DFT results

PtRbCsI6 [F-43m]
functional: DFT-PBEsol
GH: 5.98 GPa
VRH Young's modulus: 15.37 GPa
elastic constant C11: 17.06 GPa
elastic constant C12: 9.29 GPa
elastic constant C44: 7.99 GPa

GaInCu2O4 [P-3m1]
functional: MACE-MPA-0+D3(BJ) (machine-learned potential)
GH: 42.47 GPa
VRH Young's modulus: 115.1 GPa
elastic constant C11: 176.7 GPa
elastic constant C12: 81.99 GPa
elastic constant C13: 94.37 GPa
elastic constant C33: 360.4 GPa

Mn2CoFe3 [P3m1]
functional: PET-OMat-S (machine-learned potential)
GH: 116.4 GPa
VRH Young's modulus: 283.3 GPa
elastic constant C11: 336.1 GPa
elastic constant C12: 93.80 GPa
elastic constant C13: 69.63 GPa
elastic constant C33: 363.0 GPa

Fe2MnSi [Fm-3m]
functional: DFT-PBE
remark: not the ground state; doubtful
GH: 66.18 GPa
VRH Young's modulus: 181.8 GPa
Poisson's ratio (Hill): 0.373

TiBaSe3 [Amm2]
functional: SevenNet-l3i5 (machine-learned potential)
GH: 14.71 GPa
VRH Young's modulus: 40.25 GPa

bcc Fe [Im-3m]
functional: SevenNet-0 (machine-learned potential)
GH: 55.55 GPa
VRH Young's modulus: 139.6 GPa
elastic constant C11: 120.8 GPa
elastic constant C12: 83.13 GPa
elastic constant C44: 110.1 GPa
observed: shear modulus = 82 GPa (polycrystal, electrolytic), Young's modulus = 200 GPa (bcc, average), C11 = 234 GPa (single crystal, 300 K), C12 = 140 GPa (α, 298 K), C44 = 116 GPa (bcc, 250 K)

In2AuCu2 [P3m1]
functional: PET-OMat-S (machine-learned potential)
GH: 24.17 GPa
VRH Young's modulus: 66.00 GPa
elastic constant C11: 110.4 GPa
elastic constant C12: 78.42 GPa
elastic constant C13: 46.82 GPa
elastic constant C33: 172.5 GPa

ZrGe2N4 [R3m]
functional: PET-MAD-S 1.6 (machine-learned potential)
GH: 85.69 GPa
VRH Young's modulus: 224.8 GPa
elastic constant C11: 335.4 GPa
elastic constant C12: 159.6 GPa
elastic constant C13: 128.9 GPa
elastic constant C33: 294.5 GPa

IrAl [Pm-3m], on the lattice of NiAl
functional: CHGNet 0.3.0 (machine-learned potential)
GH: 128.7 GPa
VRH Young's modulus: 354.4 GPa
elastic constant C11: 588.9 GPa
elastic constant C12: 422.6 GPa
elastic constant C44: 172.5 GPa
Poisson's ratio (Hill): 0.376

Ga8Se5S3 [P3m1]
functional: PET-OMat-S+D3(BJ) (machine-learned potential)
GH: 20.68 GPa
VRH Young's modulus: 51.26 GPa
elastic constant C11: 101.6 GPa
elastic constant C12: 26.79 GPa
elastic constant C13: 9.76 GPa
elastic constant C33: 38.00 GPa

Nb
functional: CHGNet 0.3.0 (machine-learned potential)
GH: 9.62 GPa
VRH Young's modulus: 28.18 GPa
elastic constant C11: 163.5 GPa
elastic constant C12: 116.0 GPa
elastic constant C44: 4.71 GPa
Poisson's ratio (Hill): 0.464
observed: shear modulus = 37.2 GPa (293 K, isotropic aggregate), Young's modulus = 110 GPa (bcc, 294 K), C11 = 245.5 GPa (single crystal, 298 K), C12 = 132.9 GPa (bcc, 298 K), C44 = 28.69 GPa (298 K, ultrasonic pulse superposition), Poisson's ratio = 0.38 (annealed)

zinc-blende CdSe [F-43m]
functional: MACE-MPA-0 (machine-learned potential)
GH: 12.49 GPa
VRH Young's modulus: 33.83 GPa
elastic constant C11: 47.67 GPa
elastic constant C12: 34.30 GPa
elastic constant C44: 18.96 GPa
Poisson's ratio (Hill): 0.354
observed: CdSe (F-43m): Young's modulus = 53 GPa (film, on GaSb (211)B substrate, nanoindentation); CdSe (P63mc): shear modulus = 15 GPa (polycrystal, 298 K), Poisson's ratio = 0.37

Ti2Nb2VN5 [I4mm]
functional: PET-OMat-S (machine-learned potential)
GH: 98.22 GPa
VRH Young's modulus: 263.0 GPa
elastic constant C11: 468.4 GPa
elastic constant C12: 232.9 GPa
elastic constant C13: 142.8 GPa
elastic constant C33: 478.5 GPa

ordered Zr0.5Hf0.5O2 [R-3m], cell parameters taken from ZrTiO4
functional: DFT-PBEsol
GH: 133.2 GPa
VRH Young's modulus: 355.5 GPa
elastic constant C11: 526.6 GPa
elastic constant C13: 305.5 GPa
elastic constant C33: 469.6 GPa

Pt3Co2Fe2 [I4mm]
functional: EAM (force field)
remark: doubtful: it relaxed to a cell whose proportions differ from the given one's by over 8%
GH: 51.86 GPa
VRH Young's modulus: 143.7 GPa
elastic constant C11: 313.6 GPa
elastic constant C12: 206.3 GPa
elastic constant C13: 212.9 GPa
elastic constant C33: 195.2 GPa

Bi2Sb2S3Te3 [Cm]
functional: MACE-MPA-0+D3(BJ) (machine-learned potential)
GH: 15.69 GPa
VRH Young's modulus: 41.30 GPa

TaTiBa2O6 [P4/mmm]
functional: MACE-MPA-0 (machine-learned potential)
GH: 86.58 GPa
VRH Young's modulus: 217.5 GPa
elastic constant C11: 256.8 GPa
elastic constant C12: 78.59 GPa
elastic constant C13: 94.76 GPa
elastic constant C33: 291.3 GPa

MnHgS2 [P3m1]
functional: DFT-PBE
remark: not the ground state
GH: 15.43 GPa
VRH Young's modulus: 42.32 GPa
elastic constant C11: 75.59 GPa
elastic constant C12: 46.63 GPa
elastic constant C13: 39.45 GPa
elastic constant C33: 89.87 GPa

zinc-blende GaP [F-43m]
functional: optB88-vdW
GH: 50.04 GPa
VRH Young's modulus: 123.1 GPa
elastic constant C11: 123.3 GPa
elastic constant C12: 52.42 GPa
elastic constant C44: 63.03 GPa
observed: shear modulus = 55.3 GPa (isotropic average of measured elastic constants), Young's modulus = 140 GPa, C11 = 140 GPa, C12 = 62.53 GPa (single crystal, 300 K), C44 = 70.47 GPa (single crystal, 300 K)

Zr5Hf2N7 [C2/m]
functional: PET-OMat-S (machine-learned potential)
GH: 130.7 GPa
VRH Young's modulus: 331.9 GPa
Poisson's ratio (Hill): 0.269
longitudinal acoustic velocity (polycrystalline average): 6.782 km/s
transverse wave speed cT in a polycrystalline solid: 3.810 km/s
θD from elastic constants: 551.3 K

Zn5S3Se2 [I-4m2]
functional: Stillinger-Weber (force field)
GH: 27.89 GPa
VRH Young's modulus: 74.87 GPa
elastic constant C11: 121.4 GPa
elastic constant C12: 53.89 GPa
elastic constant C13: 62.79 GPa
elastic constant C33: 109.0 GPa

S [P3_121]
functional: DFT (LDA)
remark: doubtful: it relaxed to a cell whose proportions differ from the given one's by over 8%
GH: 13.73 GPa
VRH Young's modulus: 34.95 GPa
elastic constant C11: 24.17 GPa
elastic constant C12: 10.16 GPa
elastic constant C13: 24.99 GPa
elastic constant C33: 142.2 GPa
observed: S (Fddd): Young's modulus = 19.5 GPa; S (orthorhombic, Fddd): shear modulus = 5.3 GPa (single crystal, 298 K, isotropic average)

SiSn [Pm-3m]
functional: PET-MAD-S 1.6 (machine-learned potential)
GH: 5.20 GPa
VRH Young's modulus: 15.15 GPa
ΔE (vs. P3m1 phase): 542.0 meV per atom
Poisson's ratio (Hill): 0.458

Ti3Mo3C2N4 [P3m1]
functional: PET-MAD-S 1.6 (machine-learned potential)
GH: 172.4 GPa
VRH Young's modulus: 430.4 GPa
elastic constant C11: 455.4 GPa
elastic constant C12: 126.8 GPa
elastic constant C13: 221.1 GPa
elastic constant C33: 563.1 GPa

GaEuO3 [C2/m]
functional: SevenNet-l3i5 (machine-learned potential)
GH: 41.57 GPa
VRH Young's modulus: 111.5 GPa

ZnPtLa2 [P4/mmm]
functional: PET-OMat-S (machine-learned potential)
GH: 14.35 GPa
VRH Young's modulus: 39.78 GPa
elastic constant C11: 91.72 GPa
elastic constant C12: 50.12 GPa
elastic constant C13: 45.55 GPa
elastic constant C33: 66.53 GPa

Ta6VC7 [Immm]
functional: PET-OMAD-S (machine-learned potential)
GH: 161.0 GPa
VRH Young's modulus: 410.0 GPa
Poisson's ratio (Hill): 0.274
longitudinal acoustic velocity (polycrystalline average): 6.169 km/s
transverse wave speed cT in a polycrystalline solid: 3.445 km/s
θD from elastic constants: 518.6 K

FeMoLa2Ge2 [P-4m2]
functional: SevenNet-0 (machine-learned potential)
remark: doubtful: it relaxed to a cell whose proportions differ from the given one's by over 8%
GH: 16.92 GPa
VRH Young's modulus: 46.46 GPa
elastic constant C11: 91.91 GPa
elastic constant C12: 63.84 GPa
elastic constant C13: 52.09 GPa
elastic constant C33: 59.45 GPa

AlGa5N6 [R3]
functional: PET-OMat-S (machine-learned potential)
GH: 114.6 GPa
VRH Young's modulus: 281.1 GPa
elastic constant C11: 337.6 GPa
elastic constant C12: 104.6 GPa
elastic constant C13: 73.72 GPa
elastic constant C33: 364.3 GPa

zinc-blende ZnS [F-43m]
functional: PBEsol+D3(BJ)
GH: 24.44 GPa
VRH Young's modulus: 66.82 GPa
elastic constant C44: 35.80 GPa
transverse wave speed cT in a polycrystalline solid: 2.370 km/s
θD from elastic constants: 300.1 K
observed: shear modulus = 33 GPa (cubic, polycrystal, 293 K), Young's modulus = 75 GPa (zincblende), C44 = 46.13 GPa (single crystal, 300 K), transverse speed of sound = 2.776 km/s (295 K, Voigt-Reuss-Hill average of measured elastic constants), Debye temperature = 315 K (cubic, 300 K)

Hg4ZnSe5 [I-4m2]
functional: PET-MAD-S 1.6 (machine-learned potential)
GH: 16.32 GPa
VRH Young's modulus: 44.06 GPa
elastic constant C11: 73.48 GPa
elastic constant C12: 28.12 GPa
elastic constant C13: 43.52 GPa
elastic constant C33: 65.14 GPa

GaAgPtLi [F-43m]
functional: MACE-MPA-0 (machine-learned potential)
GH: 12.93 GPa
VRH Young's modulus: 37.14 GPa
elastic constant C11: 99.64 GPa
elastic constant C12: 96.90 GPa
elastic constant C44: 36.76 GPa
Poisson's ratio (Hill): 0.437